{"formula": "Cs2Zn3Te4", "sg": "Ibam", "xc": "DFT-r2SCAN", "K0 [GPa]": 21}
{"formula": "AlSiO3", "sg": "P-31m", "xc": "r2SCAN+rVV10", "K0 [GPa]": 170}
{"formula": "BaPd5Si2", "sg": "Immm", "xc": "DFT-r2SCAN", "K0 [GPa]": 95}
{"formula": "wolframite NiWO4", "experimental value": "bulk modulus 137 GPa (monoclinic wolframite, powder, high-pressure synchrotron XRD)", "xc": "DFT-r2SCAN", "K0 [GPa]": 175}